DFT results

PBE+D3(BJ) gives In$_3$GaSe$_4$ (space group P3m1, No. 156) a hole eff. mass (directional harmonic avg.) of 0.120 m_e, a G$_{Hill}$ of 14.92 GPa, a Hill-averaged Young's modulus of 37.90 GPa, a single-crystal elastic constant C11 of 67.48 GPa and a single-crystal elastic constant C12 of 21.21 GPa. HSE06@PBE predicts that tin monoxide (space group Pmn2$_1$, No. 31) (-0.5% biaxial strain parallel to (010)) has a calculated lowest direct bandgap of 2.514 eV. When unstrained SnO (P4/nmm) is measured, the smallest direct gap is 2.27 eV. DFT (r2SCAN) gives C54 TiSi2 (space group Fddd) (+3% biaxial strain in the (010) plane) a mean atomic volume of 14.8 Å³ per atom. In the lab, unstrained TiSi2 (Fddd) shows a volume of 14.14 Å³/atom (diffraction). WC predicts that PtCoPd (space group P3m1, No. 156) has a net magnetization of 0.87 Bohr magnetons per atom.